Simulation summary

According to r²SCAN, chalcopyrite silver gallium ditelluride has an elongation of the Wulff polyhedron of 1.16, a Wulff shape flatness of 1, a Wulff area fraction of the main facet family of 44 %, an average surface energy γ_avg of the Wulff particle of 0.30 J m⁻² and a Wulff crystal sphericity of 0.92.
According to r2SCANh, LiZnN [F-43m] has a ΔEf of -0.40 eV/atom. As measured, it has a formation enthalpy of -137 kJ/mol (powder, high-temperature oxide melt drop solution calorimetry).